DFT results

## Pb2GeSiO8 [Pmmm, No. 47]
PET-OMAD-S (machine-learned potential) results
volume: 11.6 Å³/atom

## Cs2PdI6 (cesium palladium iodide) [I4/mmm, No. 139], biaxially strained by -1% in the (001) plane
MACE-MPA-0 (machine-learned potential) results
volume: 44.1 Å³/atom

## BN [P-6m2]
GFN1-xTB (tight binding) results
volume: 9.3 Å³/atom
measured: BN (F-43m): volume 5.91 Å³/atom (diffraction)

## olivine LiCoPO4
PBE+U results
volume: 10.2 Å³/atom
measured: volume 10.12 Å³/atom (298 K, diffraction)

## CdZnSnO4 (cadmium zinc tin oxide) [Imma, No. 74]
PBEsol results
volume: 12.8 Å³/atom

## Pd
PBE results
volume: 15.3 Å³/atom
measured: volume 14.75 Å³/atom (diffraction)

## KSn2Cl5 (potassium tin chloride) [I4/mcm, No. 140]
LDA results
volume: 24.3 Å³/atom

## Ba2FeTaO6 (barium iron tantalum oxide) [P4/mmm, No. 123], biaxially strained by -1.5% in the (001) plane
PET-OMat-S (machine-learned potential) results
remark: not the ground state
volume: 13.7 Å³/atom

## Ni6GeSi [P4/mmm, No. 123], biaxially strained by -3.6% in the (001) plane
PBEsol results
volume: 10.3 Å³/atom

## Cd2ZnTe3 (cadmium zinc telluride) [Cm, No. 8]
PBE results
volume: 33.9 Å³/atom

## MnAs (manganese arsenide) [P6_3/mmc, No. 194]
PBEsol results
volume: 14.8 Å³/atom
measured: MnAs (Pnma): volume 16.73 Å³/atom (diffraction)

## SnGe (tin germanide) [R3m, No. 160], biaxially strained by +0.5% in the (0001) plane
PBEsol results
volume: 28.9 Å³/atom